Calculated properties

PBEsol gives monoclinic Na<sub>2</sub>AcYS<sub>4</sub> (space group P2/m) (external pressure of 4.5 GPa) a cell volume per atom of 22.3 A^3/atom.
vdW-DF-cx gives rhombohedral ZnCN<sub>2</sub> (zinc cyanamide) (space group R-3m) (biaxial ε<sub>∥</sub> = -2.4%, (11-20) plane) a cell volume per atom of 10.4 A^3/atom. Measurements on unstrained ZnCN2 (I-42d) find a volume of 13.16 Å³/atom (293 K, diffraction).
GW (G₀W₀@r²SCAN) predicts that trigonal HfPtS<sub>2</sub>Se<sub>2</sub> (space group P3m1) has a calculated smallest valence-to-conduction band gap at the same k-point of 1.864 eV.
r2SCAN predicts that delafossite ScCuO<sub>2</sub> (space group R-3m) has a cell volume per atom of 12.8 A^3/atom. In experiments on it, the volume is 12.75 Å³/atom (diffraction).
PBEsol predicts that hexagonal Sn<sub>2</sub>PbSi (space group P-6m2) has a ΔH<sub>f</sub> of 0.23 eV per atom.
r2SCAN gives AsO2 (space group C2/c) (remark: without LO-TO splitting) a highest phonon wavenumber at q = 0 (without LO–TO splitting) of 819 cm-1.
HSE06 gives orthorhombic BaTiF<sub>6</sub> (barium hexafluorotitanate) (space group Cmme) a ρ<sub>calc</sub> of 4.451 g cm⁻³, a mean nearest-neighbor separation of 2.033 angstrom, a lattice parameter a of 7.505 angstrom, a unit-cell edge length b of 11.00 angstrom, a lattice parameter c of 5.407 angstrom and a mean distance between the titanium site and the 8 closest atoms of 2.026 angstrom.
LDA gives monoclinic Cu<sub>2</sub>HgTiSSe<sub>3</sub> (space group Cm) (+4.5% [001]/[010] shear strain) (remark: doubtful: the gap is so narrow that the bands may be crossed or inverted) a calculated band-gap energy of 0.12 eV.
r2SCAN gives orthorhombic Sc<sub>3</sub>Zr (space group Cmmm) a lattice parameter a of 6.486 angstrom, a unit-cell edge length b of 9.250 angstrom, a lattice parameter c of 3.229 angstrom, a ρ<sub>calc</sub> of 3.875 g cm⁻³ and a mean nearest-neighbor separation of 3.229 angstrom.
rVV10 gives monoclinic GaSCl (space group P2<sub>1</sub>/m) (remark: without LO-TO splitting) a highest phonon wavenumber at q = 0 (without LO–TO splitting) of 412 cm-1.
HSE06 gives tetragonal Bi<sub>2</sub>O<sub>2</sub>Se (bismuth oxyselenide) (space group I4/mmm) (biaxial ε<sub>∥</sub> = +1%, (100) plane) a calculated band-gap energy of 1.04 eV.
rSCAN predicts that Sc2Al3 (space group P4/m) has a ΔH<sub>f</sub> of -0.48 eV per atom.
r2SCAN predicts that hexagonal YRu<sub>2</sub>Ga<sub>3</sub> (space group P6/mmm) has an ab-plane electron-phonon resistivity at room temperature of 89.24 μΩ·cm, a ρ<sub>ph</sub>(300 K) along c of 54.24 μΩ·cm, an electron-phonon mass enhancement parameter λ of 1.038 and an electronic mean free path ℓ at room temperature of 2.688 nm.
rVV10 gives Cu2TiCl6 (space group R3) (remark: doubtful) a hole conductivity effective mass (directional harmonic mean) of 1.437 m_0.
MACE-MPA-0 (machine-learned potential) gives tetragonal Ba<sub>2</sub>ScTaO<sub>6</sub> (space group P4/mmm) a G<sub>H</sub> of 91.73 GPa, an E<sub>VRH</sub> of 227.0 GPa, an elastic tensor component C<sub>11</sub> of 265.4 GPa, an elastic tensor component C<sub>12</sub> of 75.10 GPa, an elastic tensor component C<sub>13</sub> of 84.49 GPa and an elastic tensor component C<sub>33</sub> of 278.2 GPa.
r2SCAN predicts that rhombohedral La<sub>2</sub>Rh<sub>3</sub>Ge (space group R-3m) (biaxial ε<sub>∥</sub> = -1.5%, (0001) plane) has a lowest zone-centre optic mode frequency (negative when imaginary) of 68.79 cm-1.
MACE-MPA-0 (machine-learned potential) predicts that rhombohedral Ti<sub>6</sub>GaO (space group R-3) has a cell volume per atom of 15.1 A^3/atom.
mBEEF gives tetragonal Sn<sub>3</sub>Ge<sub>2</sub>Si (space group I-4m2) a cell volume per atom of 28.2 A^3/atom.
WC gives tetragonal Au<sub>2</sub>AgZn (space group P4/mmm) (external pressure of 4 GPa) a mean density of states in a window of roughly ±0.2 eV centred on E<sub>F</sub> of 0.266 states/eV per atom and an average electron speed at the Fermi level of 11.95 10⁵ m/s.
B1WC gives rhombohedral MoSTe (space group R3m) (biaxially strained by +2% in the (0001) plane, cell otherwise fixed) a calculated smallest valence-to-conduction band gap at the same k-point of 1.940 eV.
HSE06 gives triclinic In<sub>6</sub>AsP<sub>3</sub>Sb<sub>2</sub> (space group P1) a calculated band-gap energy of 0.48 eV.
optB86b-vdW predicts that orthorhombic HfZrTi<sub>2</sub>N<sub>4</sub> (space group Pmm2) has a cell volume per atom of 10.7 A^3/atom.
HSE06 predicts that Sr2AuAs (space group Fm-3m) has a calculated smallest valence-to-conduction band gap at the same k-point of 1.058 eV.
r2SCAN predicts that cubic NiGaAl (space group F-43m) (fixed CuGaAl cell) has a lowest zone-centre optic mode frequency (negative when imaginary) of 186.4 cm-1.
HSE06 gives trigonal Sr<sub>2</sub>CN<sub>2</sub>F<sub>2</sub> (space group P-3m1) (uniaxial [1-100] strain of -0.5%) a calculated band-gap energy of 4.98 eV.
TASK predicts that monoclinic YAgS<sub>2</sub> (space group P2/m) has a hole conductivity effective mass (directional harmonic mean) of 0.496 m_0.
PBEsol gives NiAgCu3 (space group Imm2) (+3% biaxial strain in the (001) plane, other dimensions held) a mean density of states in a window of roughly ±0.2 eV centred on E<sub>F</sub> of 0.479 states/eV per atom, an E(ε) − E(0) of 22.52 meV/atom and a direction-averaged in-plane stress σ<sub>ip</sub> (positive for tension) of 9.106 GPa.
r²SCAN+D3(BJ) gives In3Ga5Se5S3 (space group P3m1) a ΔH<sub>f</sub> of -0.70 eV per atom.
evGW@r²SCAN predicts that tetragonal In<sub>3</sub>GaAl<sub>2</sub>P<sub>6</sub> (space group P-4m2) has a calculated band-gap energy of 2.28 eV.
PBEsol predicts that tetragonal Sr<sub>2</sub>CuN<sub>2</sub> (space group I4/mmm) has a ρ(300 K) of 35.8 μΩ·cm.
HSE06 gives tetragonal MgTiZr<sub>2</sub>C (space group P4/mmm) (fixed MgScZr<sub>2</sub>C cell) a mean density of states in a window of roughly ±0.2 eV centred on E<sub>F</sub> of 0.439 states/eV per atom.
PET-OMAD-S (machine-learned potential) predicts that tetragonal Y<sub>3</sub>Ru<sub>2</sub>Au (space group P4/mmm) (uniaxial ε_[100] = +3%, ε<sub>⊥</sub> = 0) (remark: without LO-TO splitting) has a highest phonon wavenumber at q = 0 (without LO–TO splitting) of 207 cm-1.